Formula; Space group; Case; Functional; Remark; Result; experiment
PbZnS₂; R3̄m, No. 166; -; MACE-MPA-0 (machine-learned potential); without LO-TO splitting; ω_max(Γ) 258 cm^-1; -
Eu₂Ag₂Cd; P4/mbm, No. 127; -; PBE+U; -; "lattice parameter along the a axis 8.144 angstrom; lattice constant c 4.353 angstrom"; -
Mg3CdZn4O8; Pm; -; HSE06@PBE; -; calculated smallest direct gap 3.023 eV; -
rosiaite (PbSb₂O₆); -; -; HSE06@PBE; -; calculated smallest direct gap 3.530 eV; -
Cs₂SrGeI₆; P4/mmm, No. 123; under an applied pressure of 1.5 GPa; PBE; -; V/N 45.3 Å³/atom; -
PrAs; Fm3̄m, No. 225; -; MACE-MPA-0 (machine-learned potential); without LO-TO splitting; ω_max(Γ) 137 cm^-1; -
FeB-type TiSi; Pnma; +2.4% uniaxial strain along [001]; PBEsol; -; "lattice parameter along the a axis 6.418 angstrom; cell parameter along the b axis 3.606 angstrom; lattice constant c 5.084 angstrom; theoretical density 4.288 g cm⁻³; average distance from each atom to its closest neighbor 2.477 angstrom; shortest Ti–neighbor distance in the first coordination shell 2.556 angstrom"; "TiSi (Pnma): a = 6.55, b = 3.64, c = 4.99 Å (published cell of synthetic TiSi, on the paper's own axes); unstrained TiSi (Pnma): density 4.21 g/cm³ (X-ray)"
MgPtAgGa; F4̄3m, No. 216; under an applied pressure of 2 GPa; PET-OMAD-S (machine-learned potential); -; V/N 15.6 Å³/atom; -
MoSTe; R3m, No. 160; -; LDA; -; calculated smallest direct gap 1.496 eV; -
Cu3Au-type MnPt₃; -; collinear AFM, moments changing sign from one (110) plane to the next; optB88-vdW; -; "near-Fermi-level density of states (DOS, window half-width ≈ 0.4 eV) 0.857 states/eV per atom; maximum atom-resolved spin moment 3.720 μ_B; energy relative to the FM-initialized state 13.86 meV per Mn atom"; MnPt3 (Pm-3m): ordered moment 3.6 μB (for Mn, 77 K, neutron diffraction with magnetization)
Ti3W2Si3; P63/mcm; -; PBE; -; near-Fermi-level density of states (DOS, window half-width ≈ 0.4 eV) 0.690 states/eV per atom; -
ordered Ge₀.₆₂₅Si₀.₃₇₅; Cm, No. 8; -3% isotropic strain within the (001) plane; PBE; -; "lattice parameter along the a axis 26.35 angstrom; cell parameter along the b axis 3.863 angstrom; lattice constant c 6.968 angstrom; theoretical density 4.313 g cm⁻³; average distance from each atom to its closest neighbor 2.390 angstrom; shortest Ge–neighbor distance in the first coordination shell 2.387 angstrom"; -
CaTi₂SnO₆; P4/mmm, No. 123; -; PBEsol; -; "GH 101.1 GPa; VRH-averaged elastic modulus E 257.6 GPa; elastic constant C11 342.8 GPa; elastic constant C12 114.9 GPa; elastic constant C13 114.7 GPa"; -
B₂NP; Pmm2, No. 25; -; r2SCAN; -; effective mass of electrons 0.66 m₀; -
Hf₂MoWFe₈; P3m1, No. 156; -; LDA; doubtful: it includes the strain energy of another functional's geometry; heat of formation -0.27 eV per atom; -
Ca₂ZrSnO₆; I4/m, No. 87; -; PBEsol0; -; calculated smallest direct gap 6.380 eV; -